First-principles data

Calculations on the (116) surface of Fe5Co6Al [I4/mmm] with r2SCAN yield a workfunction of 4.88 eV.

In experiments on MgGa2 (P63/mmc), the volume is 19.01 Å³/atom (diffraction). Calculations on MgGa2 [P6/mmm] with r2SCAN yield an atomic volume of 18.1 Å³ per atom.

With r2SCAN, we obtain for Ba3GaN3 [P63/m] a bulk modulus of 45 GPa.

Calculations on Li3Cd8 [R-3m] with r2SCAN+rVV10 yield a formation energy of -0.17 eV atom⁻¹.

Calculations on AgZn2InSe4 [I-42m] with AMSET without the carriers' screening of phonons (r2SCAN's bands fitted to HSE06's, with spin-orbit coupling) yield an n-type Seebeck coefficient S (10¹⁹ cm⁻³, 900 K, AMSET) of -188 uV/K, an electron POP scattering rate at 900 K (undoped crystal) of 95.6 per ps and a ratio of POP to total scattering rate for electrons in the pristine crystal at T = 900 K of 95 %.

With r2SCAN+rVV10, we obtain for the (001) CaFe2O4-type CaGa₂O₄ surface an E_surf of 1.58 J m-2.

With r2SCAN+rVV10, we obtain for the (010) orthorhombic Pr₃GaTe₂ surface [Fddd, orthorhombic] an E_surf of 0.72 J m-2.

Calculations on orthorhombic ZnSnAsP [I2₁2₁2₁, orthorhombic] with ensemble Monte Carlo (on r2SCAN's valleys corrected by HSE06) yield an electron ⟨v⟩ over the first 50 nm travelled at F = 100 kV/cm of 4.50 10⁷ cm/s and an electron drift velocity at 100 kV/cm of 0.76 10⁷ cm/s.

Calculations on orthorhombic BaLa₂O₄ [Pnma, orthorhombic] with Boltzmann equation in r2SCAN yield a relative coherence contribution to the lattice thermal conductivity at 300 K (BTE, r2SCAN) of 24.39 %, a κL,max/κL,min (r2SCAN, 300 K) of 2.03, a lattice thermal conductivity along the least conductive direction at 300 K (r2SCAN) of 1.34 W/(m K), an average frequency-normalised phonon broadening at 300 K at the r2SCAN level of 5.3 % and an orientation-averaged phonon thermal conductivity at 300 K from r²SCAN Boltzmann transport calculations of 1.86 W/(m K).

Calculations on monoclinic AgZnGaS₃ [Cm, monoclinic] with AMSET without the carriers' screening of phonons (r2SCAN's bands fitted to HSE06's, with spin-orbit coupling) yield a p-type carrier mobility at 300 K computed with AMSET of 20 cm²/Vs, a peak thermoelectric power factor (PF) for holes calculated with AMSET at 300 K of 5.82 μW/(cm K²), a S (AMSET, p = 10¹⁹ cm⁻³, T = 300 K) of 378 uV/K, an AMSET-calculated p-type mobility at 300 K along the axis with the second-highest mobility of 8 cm²/Vs, a 1/τ_POP (holes, pure crystal, 300 K) of 76.8 per ps and a POP share of the total hole scattering rate at 300 K (pure crystal) of 88 %.

Calculations on the (112) orthorhombic DyFe₅B₂ surface [Immm, orthorhombic] with r2SCAN yield a workfunction of 3.92 eV.

With r2SCAN with the gap of HSE06, with independent particles, we obtain for rhombohedral Ba₂LuBiO₆ [R3̄, rhombohedral] (gap: HSE06, wavelength: 260, period: 100, width: 30, height: 150) a film refractive index at 260 nm of 2.02 and a k_film(260 nm) of 0.77.

With r2SCAN+rVV10, we obtain for tetragonal CuCd₂GaTe₄ [I4̄2m, tetragonal] a ρ_calc of 5.88 g cm⁻³, a signed distance to the hull of all other phases (positive above) of 24 meV/atom and a cohesive energy (E_coh) of 2.86 eV atom⁻¹.

Calculations on monoclinic perovskite BiScO₃ with strained cells' levels (r2SCAN, without spin-orbit coupling) yield an electron deformation potential of 2.3 eV.

With linear response in r2SCAN, we obtain for orthorhombic Zr₃AlO [Cmcm, orthorhombic] an electron-phonon coupling strength of 0.41.

With r2SCAN+rVV10, we obtain for orthorhombic Sc₅Ga₂Bi₂ [Cmce, orthorhombic] a formation energy of -0.79 eV atom⁻¹.

Calculations on Ag6BiF12 [R-3] with r2SCAN yield a formation energy of -1.52 eV atom⁻¹.

Calculations on the (101̄4) rhombohedral BiAl(BO₃)₂ surface [R3̄, rhombohedral] with r2SCAN yield an ionisation energy of 6.74 eV.

Calculations on orthorhombic ordered Ti₂In₀.₅Al₀.₅N [Pmma, orthorhombic] with r2SCAN yield a bulk modulus of 160 GPa.

Measurements on MnTiO3 (ilmenite, R-3) find a highest zone-centre phonon of 684 cm⁻¹ (ceramic, 300 K, Raman spectroscopy). With harmonic phonons (r2SCAN+U, with PBEsol+U's Born charges), we obtain for perovskite MnTiO₃ a r2SCAN+U frequency of the lowest zone-center optical mode (imaginary reported as negative) of -72 cm⁻¹, a highest zone-centre mode frequency from r²SCAN+U, neglecting LO–TO splitting of 775 cm⁻¹, a lowest phonon frequency at cell-doubling wave vectors (r2SCAN+U, negative if imaginary) of 42 cm⁻¹, a largest imaginary phonon frequency (r2SCAN+U, reported as negative, 0 if none) of -72 cm⁻¹ and a maximum phonon frequency (r2SCAN+U) of 775 cm⁻¹.

Experiment gives Ta5Sb4 (I4/m) a volume of 20.62 Å³/atom (293 K, diffraction). Calculations on tetragonal Ta₅Sb₄ [I4/m, tetragonal] with r2SCAN+rVV10 yield an atomic volume of 20.8 Å³ per atom.

Calculations on TlCuTiS3 [Cmc21] (temperature: 300) with r2SCAN+rVV10 yield a c-axis lattice thermal conductivity at 300 K from the Boltzmann transport equation with r2SCAN of 0.89 W/(m K).

Calculations on cubic ZnCr₂Te₄ [Fd3̄m, cubic] with r2SCAN yield a site magnetic moment (max.) of 3.14 μB, a μ0M of 0.38 T, a spin polarization ratio at the Fermi energy (absolute value) of 71 % and an E(lowest non-FM order) − E(FM) of 11 meV per magnetic atom.

Calculations on cubic ordered Mg₀.₇₅Hg₀.₂₅Te [P4̄3m, cubic] with r2SCAN yield a ρ_calc of 4.77 g cm⁻³, a signed distance to the hull of all other phases (positive above) of 9 meV/atom and a cohesive energy (E_coh) of 2.67 eV atom⁻¹.

Calculations on the (110) surface of monoclinic CaNb₂O(P₄O₁₃)(P₂O₇) [C2/m, monoclinic] with r2SCAN yield an E_surf of 0.79 J m-2.

With r2SCAN+rVV10, we obtain for the (311̄) monoclinic AgMgGaSe₃ surface [Cm, monoclinic] an E_surf of 0.54 J m-2.

With r2SCAN, we obtain for the (001) orthorhombic Rb₂TaF₇ surface [Pmmn, orthorhombic] an E_surf of 0.16 J m-2.

With r2SCAN, we obtain for MgSc2S3 [P-3m1] an atomic volume of 17.7 Å³ per atom.

Calculations on monoclinic ordered Ba₀.₅Sr₀.₅CeO₃ [P2₁/m, monoclinic] with r2SCAN yield a ρ_calc of 6.02 g cm⁻³, a signed distance to the hull of all other phases (positive above) of 21 meV/atom and a cohesive energy (E_coh) of 6.30 eV atom⁻¹.

Calculations on the (130) orthorhombic BaSmCuS₃ surface [Cmcm, orthorhombic] with r2SCAN yield an E_surf of 0.50 J m-2.

With r2SCAN, we obtain for tetragonal Ba₃V₂O₇ [I4/mmm, tetragonal] (remark: the magnetic order is undecided) a magnetization M of 0.17 μB per atom.

With r2SCAN, we obtain for the (011̄5) rhombohedral Y₃Rh₄Hg surface [R3̄m, rhombohedral] a workfunction of 3.31 eV.